Simulation summary

compound; symmetry; case; functional; remark; result; expt.
CdGe2I6; P-3m1; +0.75% shear strain between [11-20] and [1-100]; DFT-LDA; doubtful; electron effective mass m* 0.54 m₀; -
trigonal ordered Cd₀.₅Hg₀.₅Te; #156; -; PET-MAD-S 1.6+D3(BJ) (machine-learned potential); -; minimum optical phonon frequency ω_min at the Γ point (imaginary modes negative) 24.23 cm-1; -
CoMn; R-3m; -; GGA-PBE; doubtful; net magnetic moment μ 0.0 Bohr magnetons per atom; -
rhombohedral NaNCO; #160; -; GGA-PBEsol; -; direction-averaged hole mass m_h (harmonic mean) 2.441 m₀; -
orthorhombic lutetium niobate; #65; -; GGA-PBE; -; "volumetric mass density 7.123 g cm⁻³; mean distance to the closest neighbouring atom 2.023 Å; cell length a 6.842 Å; cell parameter along the b axis 7.051 Å; unit-cell parameter c 3.207 Å; mean distance d_avg of the 6 nearest atoms from the Lu site 2.197 Å"; -
hafnium disulfide; -; atomically thin sheet, uniaxial ε = +1% along the shortest lattice translation; RPBE; -; EA 5.0 eV; -
tetragonal aluminum niobate; #119; -; r²SCAN; -; ΔE_f -3.1 eV per atom; -
B2 GaCo; -; -; r²SCAN; doubtful: the average over energy may be far from the value at the Fermi level itself, and can even change the other way; near-Fermi-level density of states (DOS, window half-width ≈ 0.2 eV) 0.624 states/eV per atom; -
rhombohedral ordered In₀.₅Al₁.₅O₃; #146; ε_biax = +1.5% in the (10-10) plane, all other strains zero; DFT-LDA; -; computed minimum direct energy gap 3.431 eV; -
Fe2CoNi; P4/mmm; +2% biaxial strain in the (001) plane; WC; -; "near-Fermi-level density of states (DOS, window half-width ≈ 0.2 eV) 1.116 states/eV per atom; average Fermi velocity 2.636 10⁵ m/s; near-E_F spin polarization -74.03 %; largest single-site spin moment (m_max) 2.705 μ_B"; -
trigonal B₄PAsSb₂; #156; -; r²SCAN; -; minimum optical phonon frequency ω_min at the Γ point (imaginary modes negative) 83.80 cm-1; -
antifluorite potassium hexabromorhenate; -; under biaxial strain of -2% in the (111) plane; optB86b-vdW; not the ground state; computed bandgap 0.8 eV; -
cubic ordered AlAs₀.₇₅P₀.₂₅; #215; -; HSE; -; computed minimum direct energy gap 2.052 eV; -
rhombohedral CrNb₄CN₄; #160; -; GGA-PBEsol; doubtful: it includes the strain energy of another functional's geometry; ΔE_f -1.0 eV per atom; -
trigonal HgCdSSe; #156; under 4 GPa; GGA-PBE; -; computed bandgap 0.0 eV; -
hexagonal WTaCB; #187; -; PET-OMAD-S (machine-learned potential); -; bulk modulus 242 GPa; -
orthorhombic Si₅C₃Ge₂; #44; under biaxial strain of +1% in the (001) plane; SCAN; -; computed bandgap 0.0 eV; -
tetragonal ZrSi₃O₈; #115; under biaxial strain of +3% in the (001) plane; GGA-PBEsol; doubtful; "direction-averaged hole mass m_h (harmonic mean) 2.163 m₀; E_strain 10.23 meV per atom"; -
rock-salt barium selenide; -; +3.6% axial strain in the [111] direction; r²SCAN; -; static dielectric constant κ 13; unstrained BaSe (Fm-3m): static permittivity = 10.7
rhombohedral SnPb₆S₇; #148; -2% axial strain in the [11-20] direction; GGA-PBE; -; "E_strain 2.143 meV per atom; uniaxial tensile stress (negative in compression) -1.239 GPa"; -
H₂FeO₂; -; atomically thin sheet, under an in-plane biaxial strain of +1%; r²SCAN; -; minimum optical phonon frequency ω_min at the Γ point (imaginary modes negative) 250.0 cm-1; -
cuprite cuprous oxide; -; under biaxial strain of +2.4% in the (001) plane; GW (G0W0@PBEsol); -; computed bandgap 0.9 eV; unstrained Cu2O (Pn-3m): band gap = 2.17 eV (300 K, direct)
TiO2; Fd-3m; -; PET-OMAD-S+D3(BJ) (machine-learned potential); -; volume 24 Å³ per atom; TiO2 (P42/mnm): volume = 10.41 Å³/atom (diffraction)
α-silicon nitride; #159; under biaxial strain of +2.4% in the (10-10) plane; PET-OMat-S (machine-learned potential); -; "E_strain 16.95 meV per atom; average in-plane normal stress (+ tensile, − compressive) 10.36 GPa"; -
orthorhombic WVO₅; #38; -; GGA-PBEsol; -; "volumetric mass density 6.002 g cm⁻³; mean distance to the closest neighbouring atom 1.869 Å; cell length a 3.723 Å; cell parameter along the b axis 3.753 Å; unit-cell parameter c 12.47 Å; mean distance d_avg of the 5 nearest atoms from the V site 1.891 Å"; -
hcp gold; #194; sheared by +5.4% between the [1-100] and [0001] axes; GGA-PBE; without LO-TO splitting; highest phonon wavenumber at q = 0 (without LO–TO splitting) 132 cm-1; -
Sn3Ge4Te7; C2/m; -; PET-MAD-S 1.6 (machine-learned potential); -; ΔE_f -0.1 eV per atom; -
trigonal B₂NP; #156; -; PET-OMAD-S (machine-learned potential); without LO-TO splitting; highest phonon wavenumber at q = 0 (without LO–TO splitting) 964 cm-1; -
tantalum ditelluride; -; atomically thin sheet, keeping the PtTe₂ lattice; GGA-PBEsol; -; near-Fermi-level density of states (DOS, window half-width ≈ 0.2 eV) 0.796 states/eV per atom; -
orthorhombic Mn₂Ca₅Sb₆; #55; -; GGA-PBE; -; ΔE_f -0.6 eV per atom; -
tetragonal Pb₂Cs₂Cl₃Br₃; #115; under 2 GPa; PBE+D3(BJ); -; direction-averaged hole mass m_h (harmonic mean) 0.126 m₀; -
LaLuAl2O6; R32; +2% uniaxial strain along [0001], other dimensions held; GGA-PBEsol; -; "E_strain 4.414 meV per atom; uniaxial tensile stress (negative in compression) 7.146 GPa"; -